crystal & symmetry & case & experimental value & functional & computed band gap [eV] \\
\hline
IrCo7 & R-3m & (11-20) surface, 6.3 Å film & - & DFT (r2SCAN) & 0.00 \\
Y$_{8}$Cu$_{3}$Au$_{3}$Zn$_{2}$ intermetallic & I4/mmm & - & - & hybrid DFT (HSE06) & 0.00 \\
lutetium orthophosphate (LuPO$_{4}$) & I4$_{1}$/a & - & LuPO4 (I41/amd): optical gap = 8.6 eV (host exciton creation energy) & DFT (r2SCAN) & 6.56 \\
RhPt$_{2}$Cu$_{8}$ intermetallic & C2/m & (001) surface, 11.1 Å film & - & hybrid DFT (HSE06) & 0.00 \\